TaO2F in #123, uniaxial strain ∥ [001]: -2.4% by DFT (PBE) => calculated smallest direct gap 2.447 eV; vs experiment: unstrained TaO2F (perovskite-type with empty A site, Pm-3m): band gap 4.1 eV (powder, diffuse reflectance)
Mo2SeS3, sheet, +1.2% uniaxial strain along the shortest lattice vector by DFT (PBE) => calculated smallest direct gap 1.549 eV